With WC, we obtain for Mg2ZnO3 (space group P-3m1) (-1% biaxial strain in the (11-20) plane) an average electron effective mass of 0.31 m_0.
Calculations on rhombohedral Y2ScInN4 (space group R3m) (-4.5% (0001) biaxial strain) with r²SCAN yield an average electron effective mass of 0.36 m_0.
Calculations on karrooite (MgTi2O5) (space group Cmcm) (-1% biaxial strain in the (100) plane) with PBE (remark: doubtful) yield an average electron effective mass of 1.75 m_0.
With PW91, we obtain for trigonal TiSi2C3 (space group P3m1) an average electron effective mass of 0.65 m_0.
Calculations on β-Y2Si2O7 (space group C2/m) with PBE yield an average electron effective mass of 0.52 m_0.
With r²SCAN, we obtain for monoclinic H2CdGeO4 (space group Pm) (-3% (001) biaxial strain) an average electron effective mass of 0.28 m_0.
With rev-vdW-DF2, we obtain for KLiTe (space group P4/nmm) (+3% biaxial strain in the (001) plane) an average electron effective mass of 0.21 m_0.
With rev-vdW-DF2, we obtain for tetragonal BaSrTi2O6 (space group P4/mmm) (at a pressure of 3 GPa) an average electron effective mass of 0.56 m_0.
Calculations on ZnO (space group F-43m) with PBEsol yield an average electron effective mass of 0.11 m_0. Measurements on ZnO (wurtzite, P63mc) find an electron mass of 0.28 m_e (isotropic).
With WC, we obtain for a free-standing 2D crystal of Bi2Te2Se (under an in-plane biaxial strain of +2%) an average electron effective mass of 0.08 m_0.
With r²SCAN, we obtain for YInAlN3 (space group P3m1) an average electron effective mass of 0.47 m_0.
With r²SCAN, we obtain for tetragonal Sr2ZrHfO6 (space group P4/mmm) (at a pressure of 8 GPa) an average electron effective mass of 0.49 m_0.
Calculations on γ-TeO2 (-1% (100) biaxial strain) with PBE yield an average electron effective mass of 0.70 m_0.
With r²SCAN, we obtain for orthorhombic KNaNiF4 (space group Fmm2) (-1.5% biaxial strain in (001), no Poisson relaxation) an average electron effective mass of 4.89 m_0.
With PBE, we obtain for trigonal ordered Al0.25Ga0.75Sb (space group P3m1) (at a pressure of 4 GPa) (remark: doubtful: the gap is so narrow that the bands may be inverted) an average electron effective mass of 0.05 m_0.
Calculations on trigonal ordered SnS0.5Se1.5 (space group P-3m1) (-1% (0001) biaxial strain) with PBE+D3 yield an average electron effective mass of 0.33 m_0.
With PBE+D3(BJ), we obtain for trigonal Sn3S5Se (space group P3m1) (uniaxially strained by +3% along [0001]) an average electron effective mass of 0.41 m_0.
Calculations on 10H-ZnS (+3% biaxial strain in (10-10), no Poisson relaxation) with PBE yield an average electron effective mass of 0.16 m_0. In experiments on unstrained ZnS (F-43m), the electron mass is 0.2 m_e (infrared cyclotron resonance in pulsed fields).
Calculations on orthorhombic GaAlO3 (space group Pmn21) (-1% (001) biaxial strain) with PBEsol yield an average electron effective mass of 0.39 m_0.
Calculations on monoclinic ordered Sn0.25Si0.75O2 (space group C2/m) (at a pressure of 3 GPa) with PBEsol yield an average electron effective mass of 0.38 m_0.
Calculations on orthorhombic YScAlN3 (space group Imm2) (uniaxially strained by +2.4% along [001]) with LDA (remark: doubtful: the gap is so narrow that the bands may be inverted) yield an average electron effective mass of 0.28 m_0.
Calculations on Sr2AlVO6 (space group Fm-3m) with TPSS yield an average electron effective mass of 1.23 m_0.
Calculations on monoclinic Zn2GaAl3O8 (space group Cm) with vdW-DF-C09 yield an average electron effective mass of 0.29 m_0.
Calculations on GaInN2 (space group R-3m) with TPSS yield an average electron effective mass of 0.09 m_0.